First-principles data

PBEsol+DMFT run on LaRh2CoB [P2/m], Zn substituting for Co, 1 in 6 finished: maximum dynamically screened moment of a d shell in the paramagnetic state = 0.706 Bohr magnetons, largest instantaneous d-shell moment m_inst = 1.486 Bohr magnetons
DFT-HSE06 run on AlB2-type MgB2 [P6/mmm], (10-11) surface, 10.6 Å film finished: WF = 3.4 eV
DFT (LDA) run on Ga2In3Te5 [I4/mmm], (100) face, 8.6 Å thick film (remark: doubtful: it includes the strain energy of another functional's geometry) finished: specific surface energy = 0.4 J m-2
DFT-r2SCAN run on BiAu2Sr2 [Cmmm], (110) face, 9.0 Å thick film finished: average nearest-neighbour interatomic distance = 2.993 Å, slab thickness d between the centres of the outermost atoms = 7.278 Å, separation of the closest pair of atoms = 2.718 Å
r²SCAN+SOC run on AuPd14Zr [P4/mmm] finished: mean density of states in a window of roughly ±0.4 eV centred on E_F = 1.136 states/eV per atom
DFT-r2SCAN run on Ru2BaAsP [I4mm], neutral vacancy on the arsenic sublattice, 25-atom host supercell finished: mean outward NN displacement Δr around the defect = 0.000 Å, largest atomic shift in the host crystal = 0.044 Å
DFT (LDA) run on Cd2HgS2Te [Imm2], (010) surface, 12.9 Å film finished: CBM depth below vacuum = 4.8 eV
r²SCAN+SOC run on In2AuBaGe [I4mm], neutral antisite indium on the gold sublattice, 25-atom simulation cell, with respect to the elemental phases (remark: doubtful: it includes the strain energy of another functional's geometry) finished: formation enthalpy = 0.9 eV
DFT-HSE06 run on Cu2Pt3 [P4/m], neutral antisite copper on the platinum sublattice (next to 4 Cu and 8 Pt), 30-atom simulation cell, Pt-rich chemical potentials (remark: doubtful: it includes the strain energy of another functional's geometry) finished: formation enthalpy = 0.1 eV
DFT-HSE06 run on AlSiCN [P3m1], (11-20) face, 9.3 Å thick film finished: valence band maximum below the vacuum level = 5.8 eV
DFT-r2SCAN run on Y4SiPTe2 [P2/m], neutral Te vacancy (site 1 of 2), 32-atom cell finished: mean density of states in a window of roughly ±0.4 eV centred on E_F = 0.344 states/eV per atom
rVV10 run on InSiTe3 [P-31m], indium-site beryllium, 1 of 6 replaced finished: a = 7.132 Å, lattice constant c = 7.136 Å, average distance from the dopant site to its 6 nearest neighbors = 2.838 Å, change in cell volume per atom = -2.627 %
DFT-r2SCAN run on GaFeCaO4 [Cmcm] finished: largest on-site spin moment = 3.830 Bohr magnetons
DFT-r2SCAN run on Cu2LiSbS4 [Pc] finished: hole conductivity effective mass (directional harmonic mean) = 0.323 m_0
DFT-HSE06 run on Ca4Po3Te [Pm-3m] finished: Debye temperature Θ_D from the average sound velocity = 207.2 K
r²SCAN+SOC run on GeSi2C2Sn [P63mc], neutral Ge vacancy, 36-atom cell finished: mean density of states in a window of roughly ±0.4 eV centred on E_F = 0.119 states/eV per atom
MS-B86bl run on scandium orthoniobate [C2/m], (110) face, 11.1 Å thick film finished: calculated VBM–CBM gap = 3.8 eV; vs observed: bulk ScNbO4 (monoclinic wolframite-type, P2/c): band gap = 4.8 eV (powder, UV-vis diffuse reflectance)
DFT-r2SCAN run on NbNaK2Se4, (100) film, ~12 Å thick, indexed on the ordered crystal's axes, outermost Se replaced by S finished: valence band maximum below the vacuum level = 5.8 eV
N12-SX run on IrSbTe [P213], (001) face, 12.8 Å thick film finished: calculated VBM–CBM gap = 0.8 eV
DFT-HSE06 run on YHOSe [P21/m], (100) face, 20.6 Å thick film finished: slab thickness d between the centres of the outermost atoms = 19.16 Å, separation of the closest pair of atoms = 0.968 Å
PET-OMat-S (machine-learned potential) run on Al3ScN4 [P-43m] finished: polycrystalline shear modulus in the Voigt-Reuss-Hill approximation = 83.10 GPa, isotropic Young's modulus in the Voigt–Reuss–Hill (VRH) scheme = 214.4 GPa, formation energy referenced to the F-43m phases of AlN and ScN = 89.05 meV atom⁻¹, isotropic Poisson ratio (VRH) = 0.290, longitudinal sound speed in the polycrystalline material = 9.301 km/s, speed of sound (shear waves, polycrystal) = 5.056 km/s
DFT-r2SCAN run on Pb7S5SeTe [Imm2] finished: a = 4.293 Å, lattice parameter b = 6.112 Å, lattice constant c = 30.27 Å
SevenNet-0 (machine-learned potential) run on SrBaO2 [P-6m2] finished: atomic volume = 20 Å3/atom
DFT-r2SCAN run on InGa5N5Sb [P3m1], As substituting for N (site 3 of 5), 1 in 15 finished: substitution energy = 1.3 eV